Calculated properties

NbWSi4 in C2/m | GGA-PBEsol | density of states within about 0.2 eV of the Fermi level 0.259 states/eV per atom
Ti2CS MAX phase | GGA-PBE | density of states within about 0.2 eV of the Fermi level 0.243 states/eV per atom
InAgCu2 in P-3m1 | WC (remark: doubtful) | density of states within about 0.2 eV of the Fermi level 0.296 states/eV per atom
MgMnGe in P4/nmm, -0.75% uniaxial strain along [001] | LAK | density of states within about 0.2 eV of the Fermi level 0.414 states/eV per atom | spin polarisation near the Fermi level 0.29 % | largest spin moment on one atom 3.410 μB; vs observed: unstrained MgMnGe (P4/nmm): ordered moment 3.3 μB (for Mn, give or take 0.1, if the moments lie in the basal plane, at 2 K, by neutron diffraction)
ThGeSe in I4/mmm, +2.4% uniaxial strain along [100] | SCAN (remark: doubtful) | density of states within about 0.2 eV of the Fermi level 0.145 states/eV per atom
VSnSe4, nanosheet | GGA-PBEsol | density of states within about 0.2 eV of the Fermi level 0.415 states/eV per atom | largest spin moment on one atom 0.429 μB
A15 Mo3Al, +2.4% biaxial strain in the (001) plane | GGA-PBE | density of states within about 0.2 eV of the Fermi level 0.473 states/eV per atom
PdNi3In2 in P-6m2, -0.5% biaxial strain in the (0001) plane | GGA-PBE | density of states within about 0.2 eV of the Fermi level 0.839 states/eV per atom